Measurements on Al2Hf3 (P42/mnm) find a density of 9.941 g/cm³ (X-ray). We ran DFT-r2SCAN on Al2Hf3 (P42/mnm, No. 136) and found that its mass density is 10.00 g/cm³, its energy relative to the most stable decomposition products is 37 meV atom⁻¹, its E_coh is 5.63 eV per atom and its N(E_F) is 0.92 per eV per atom.
We ran r²SCAN+rVV10 on SeZr2 (Pnnm, No. 58) and found that its width of the energy window where the principal components of Re ε differ in sign is 0.00 eV, its CIELAB chroma C*_ab is 3, its color coordinate L* is 77, its CIELAB a* is 0.00, its b* is 3 and its minimum ħω_p over polarizations is 1.61 eV.
We ran DFT-r2SCAN on Ca2SnGe2 (P4/mbm) and found that its ΔH_f is -0.62 eV per atom.
When Ba2La3NbO15Ti3 (P3c1, No. 158) is calculated with G0W0@r²SCAN (with r²SCAN's spin-orbit coupling added), the computed G0W0+SOC direct band gap is 4.92 eV and the computed G0W0+SOC direct–fundamental gap difference is 0.00 eV.
Experiment gives MgSiN2 (Pna21) a thermal conductivity of 23 W/(m K) (polycrystal, 300 K). We ran DFT-HSE06 on orthorhombic magnesium silicon nitride (Pna21, No. 33) (temperature: 300) and found that its highest principal lattice thermal conductivity at 300 K from the Peierls–Boltzmann equation with the HSE06 hybrid functional is 61.40 W/(m·K), its isotropic average of κ_l at 300 K in the absence of isotopic disorder (HSE06 Boltzmann transport calculation) is 60.74 W/(m·K), its relative contribution of four-phonon processes to the scattering of heat-carrying modes at 300 K, from the Boltzmann transport equation with HSE06 is 2.1 %, its mean free path above which phonons carry half of the heat at 300 K (Boltzmann transport, HSE06) is 213.5 nm, its BTE-calculated a-axis lattice thermal conductivity κ_L at T = 300 K at the HSE06 level is 53.72 W/(m·K) and its lattice contribution to the thermal conductivity along b at 300 K (Boltzmann transport, HSE06 hybrid functional) is 61.40 W/(m·K).
We ran r²SCANh on S4SeZn5 (I-4m2, No. 119) and found that its computed E_gap is 3.07 eV.
When K2Te3 (dipotassium tritelluride) (Pnma, No. 62) (temperature: 600, bands: hse06, doping: 19) is calculated with Boltzmann transport at a constant relaxation time (r²SCAN's bands fitted to HSE06's, with spin-orbit coupling), the Seebeck coefficient at 600 K and a hole concentration of 10¹⁹ cm⁻³ in the constant relaxation time approximation is 491 μV/K, the m*_cond (10¹⁹ holes/cm³, 600 K) is 1.63 m₀, the N_v*K* (p-type, 10¹⁹ cm⁻³, 600 K) is 1.7, the p-type power factor maximised over carrier concentration at 600 K for a 10 fs scattering time is 20.9 μW/(cm K²), the best-axis power factor S²σ at optimal hole doping at 600 K for a relaxation time of 10 fs is 36.9 μW/(cm K²) and the peak σS² along the most favourable axis relative to σS² along the least favourable axis at equal p-type doping (600 K) is 6.9.
When Sr2InGe (P21/m) is calculated with DFT-r2SCAN, the width of the energy window where the principal components of Re ε differ in sign is 0.28 eV, the CIELAB chroma C*_ab is 1, the color coordinate L* is 72.6, the CIELAB a* is 1, the b* is -1 and the minimum ħω_p over polarizations is 1.09 eV.
We ran r²SCANh on bismuth platinate pyrochlore and found that its computed E_gap is 1.84 eV.
We ran Boltzmann equation in the hybrid HSE06 on Sc2GaP (Cmcm) and found that its relative coherence contribution to the lattice thermal conductivity at 300 K (BTE, HSE06) is 1.00 % and its mean relative phonon linewidth at 300 K (HSE06) is 0.7 %.
When AsO4PbRb (P21/m, No. 11) is calculated with DFT-HSE06, the computed minimum direct band gap is 4.37 eV.
We ran r²SCAN+rVV10 on Cd2GeS4 (I-42m) and found that its G-modulus is 14 GPa and its tensile modulus is 36 GPa.
We ran r²SCAN, for the best-conducting or the mean polarisation on HfN3Ti2 (Immm, No. 71) and found that its energy of the first plasmon for the polarisation of highest conductivity or averaged over polarisations is 2.78 eV.
We ran DFT-r2SCAN on the (001) surface plane of DyPSe4 (P-1, No. 2) and found that its γ_surf is 0.03 J m⁻².
We ran strained cells' levels (r²SCAN, without spin-orbit coupling) on Bi2Ge3O9 (P63/m, No. 176) and found that its deformation potential constant for holes is 2.6 eV.
When In3Se4 (R-3m, No. 166) is calculated with DFT-r2SCAN, the ratio of the second-largest to the largest principal plasma energy is 1, the solar absorptivity of a planar surface is 61 %, the light transmittance τ_v of a layer of thickness 10 nm under daylight illumination is 53 %, the plasmonic FOM (−Re ε/Im ε) at 633 nm is 0.00, the power reflection coefficient at 633 nm is 28 % and the 633 nm reflectivity contrast between light polarizations is 4 points.